DFT-r2SCAN gives OsAsSb in Pmn2_1 a volume of 19 Å³/atom.
DFT-PBEsol predicts that HfZrWC2 in R3m has a volume of 13 Å³/atom.
AM05 gives Zr2Zn3Ga in Pmm2 a volume of 17 Å³/atom.
vdW-DF3-opt2 gives Ag2ZnSiS2Se2 in C2 a volume of 22 Å³/atom.
PET-OMAD-S (machine-learned potential) predicts that InB3N4 in P-43m has a volume of 8 Å³/atom.
DFT-HSE06 gives Sc4Sb3Se in Pmm2 a volume of 25 Å³/atom.
DFT-r2SCAN gives Lu2BiSbO8 in C2 a volume of 12 Å³/atom.
DFT-PBEsol gives InAl3N3As in Pm a volume of 14 Å³/atom.
r²SCAN+rVV10 predicts that TaGa in Cmcm has a volume of 16 Å³/atom.
DFT (LDA) gives Pb2MgSSe2 in Imm2 a volume of 24 Å³/atom.
DFT-r2SCAN predicts that TiTaNbAl in F-43m has a volume of 17 Å³/atom.
DFT-PBEsol gives D019 Fe3Ga ((10-10) biaxial strain, ε = +0.8%) a volume of 12 Å³/atom. In the lab, unstrained Fe3Ga (Pm-3m) shows a volume of 12.45 Å³/atom (diffraction).
OFR2 gives Ag2PbO2 in C2/c a volume of 17 Å³/atom. In the lab, it shows a volume of 17.34 Å³/atom (diffraction).
PET-OMat-S (machine-learned potential) gives Pd5AgSi in P4/mmm a volume of 16 Å³/atom.
DFT-PBEsol predicts that L12 TaCo3 in Pm-3m (+1.5% biaxial strain in the (001) plane) has a volume of 12 Å³/atom. In the lab, unstrained TaCo3 (Pm-3m) shows a volume of 12.36 Å³/atom (diffraction).
MACE-MPA-0 (machine-learned potential) gives TiNb2Al2 in P4/mbm a volume of 17 Å³/atom.
PET-MAD-S 1.6 (machine-learned potential) gives BeZn3STe3 in R3m a volume of 25 Å³/atom.
DFT (LDA) gives CsNO2 in Imm2 a volume of 23 Å³/atom.
HSE06+D3 gives CO2 in Pa-3 (remark: doubtful: two programs disagree under rVV10) a volume of 15 Å³/atom. As measured, CO2 (Pa-3) has a volume of 14.82 Å³/atom (150 K, diffraction).
GFN1-xTB (tight binding) predicts that Ti6O in P-31m ((11-20) biaxial strain, ε = -2%) has a volume of 16 Å³/atom. Experimentally, unstrained Ti6O (P-31m) has a volume of 15.43 Å³/atom (diffraction).
BEEF-vdW predicts that Mg4ZnS2Se3 in Imm2 has a volume of 25 Å³/atom.
DFT-r2SCAN predicts that AgSn2 in Fm-3m (+1.6% biaxial strain in the (111) plane) has a volume of 25 Å³/atom.
MS2 gives W2Cu3Zn in P4/mmm a volume of 13 Å³/atom.
DFT-PBEsol gives C49 ZrSi2 (under uniaxial strain of -3% in the [100] direction) a volume of 16 Å³/atom. In experiments on unstrained ZrSi2 (Cmcm), the volume is 16.71 Å³/atom (diffraction).
DFT-PBEsol predicts that PdSi2 in I4/mcm has a volume of 15 Å³/atom.
DFT-PBEsol predicts that HfNb2 in P-62m has a volume of 19 Å³/atom.
PET-MAD-S 1.6 (machine-learned potential) predicts that CuAuZnGeS4 in I-4 has a volume of 20 Å³/atom.
optPBE-vdW predicts that monoclinic NaN3 has a volume of 14 Å³/atom.
PET-MAD-S 1.6+D3(BJ) (machine-learned potential) gives Fr2CdH4 in I4/mmm (remark: doubtful: it relaxed to a cell whose proportions differ from the given one's by over 8%) a volume of 24 Å³/atom.
DFT (LDA) predicts that Pt5SiAs in P4/mmm has a volume of 15 Å³/atom.
SCAN+rVV10 predicts that Mg4Ag3In in P4/mmm has a volume of 18 Å³/atom.
MACE-MPA-0+D3(BJ) (machine-learned potential) gives YGaO2S in P4mm a volume of 15 Å³/atom.